[r²SCAN+rVV10] ordered MoS0.5Se1.5 (No. 8), at p = 1.5 GPa: volume = 20 Å³/atom
[PBEsol] Ti6Nb3FeIr2 (No. 65): density = 9.109 g/cm³, mean distance to the nearest neighbour = 2.657 Å, lattice constant a = 4.331 Å, lattice constant b = 12.98 Å, lattice constant c = 6.524 Å, mean distance from the Ir site to its 8 nearest neighbours = 2.655 Å
[MS2] HfS2, nanosheet: electron affinity = 5.1 eV
[PBEsol+SOC] Fe3Si (Fm-3m), spins ferromagnetic: calculated band gap = 0.0 eV; vs experiment: Fe3Si (Fm-3m): band gap 0 eV (metallic, no gap)
[SG4] ZnTe (No. 181): mean electron effective mass = 0.06 m_e; vs experiment: ZnTe (F-43m): electron mass 0.13 m_e
[rVV10] C23H11F5O2S2 (P-1), at 0.5 GPa: longest distance from C to its first shell of neighbours = 1.531 Å, change in volume = -3.048 %
[HISS] CoAu3Ni3 (No. 44): density of states within about 0.2 eV of the Fermi level = 0.217 states/eV per atom, spin polarisation near the Fermi level = -19.95 %, largest spin moment on one atom = 2.366 μB
[LDA] HfSn2Te6, sheet (remark: doubtful: it includes the strain energy of another functional's geometry): formation energy = -0.2 eV/atom